DFT results

## Mg2O6SiTi [#146], -2.4% strain applied along the [11-20] axis
GGA-PBEsol results
remark: doubtful
mean electron mass: 4.69 electron masses

## antiferrodistortive strontium titanium oxide, ε_biax = -3% in the (001) plane, all other strains zero
AM05+U results
mean electron mass: 0.71 electron masses
expt.: unstrained SrTiO3 (I4/mcm): electron mass 1.5 m_e (single crystal, quantum oscillations)

## 3R-copper(I) aluminate
PBE+D3(BJ) results
mean electron mass: 0.68 electron masses

## BaF4Sr [#123]
r²SCAN results
mean electron mass: 0.59 electron masses

## Cl6Cs2CuSc [#164], biaxially strained by -1.5% in the (11-20) plane
GGA-PBEsol results
mean electron mass: 1.42 electron masses

## TiO2 (titania) [#152]
mBJ results
mean electron mass: 1.37 electron masses
expt.: TiO2 (anatase, I41/amd): electron mass 1 m_e (single crystal)

## GeO7Si2Zn [#5]
mBJ results
mean electron mass: 0.46 electron masses

## Al3As5In2 [#160]
PBE+SOC results
mean electron mass: 0.07 electron masses

## LaLuO3 (lanthanum lutetium oxide) [#11], biaxially strained by +2% in the (001) plane
GGA-PBEsol results
remark: doubtful
mean electron mass: 1.34 electron masses

## LiO6SbZr2 [#12]
r²SCAN results
mean electron mass: 0.80 electron masses

## O6Sr2TiZr [#123], pressurized to 10 GPa
GGA-PBEsol results
mean electron mass: 0.57 electron masses

## MgGeO3 (magnesium metagermanate) [#155]
r²SCAN results
mean electron mass: 0.33 electron masses

## Rb3Sb (trirubidium antimonide) [#225], pressurized to 2 GPa
PBE+D3 results
mean electron mass: 0.15 electron masses

## AlGa2In3P6 [#157]
GGA-PBEsol results
mean electron mass: 0.13 electron masses

## Mo2Se3Te [#156], ε_biax = +1.5% in the (0001) plane, all other strains zero
LDA (VWN) results
remark: doubtful
mean electron mass: 0.57 electron masses

## Ge3O8Si [#5], biaxially strained by +0.8% in the (010) plane
r²SCAN results
mean electron mass: 0.51 electron masses

## HfGeO4 (hafnium germanate) [#88], pressurized to 20 GPa
GGA-PBEsol results
mean electron mass: 0.78 electron masses

## NaO6YZr2 [#38], pressurized to 3 GPa
r2SCAN+D3(BJ) results
mean electron mass: 0.51 electron masses

## Mo3S8W [#25], biaxially strained by +2.4% in the (010) plane
optB88-vdW results
mean electron mass: 0.62 electron masses

## AlGa3O6 [#146], ε_biax = +1.6% in the (0001) plane, all other strains zero
r²SCAN results
mean electron mass: 0.28 electron masses

## hafnon (hafnium orthosilicate), +2.4% strain applied along the [100] axis
optB88-vdW results
remark: doubtful
mean electron mass: 3.44 electron masses

## AlBi2O6Sc [#146], biaxially strained by +1% in the (0001) plane
SCAN results
mean electron mass: 0.55 electron masses

## CsMgF3 [Pm-3m], +1.5% uniaxial strain along [111]
PBE+D3(BJ) results
mean electron mass: 0.44 electron masses

## K2SeBr6 (potassium hexabromoselenate(IV)) [#225], -0.5% strain applied along the [110] axis
r²SCAN results
remark: doubtful
mean electron mass: 0.36 electron masses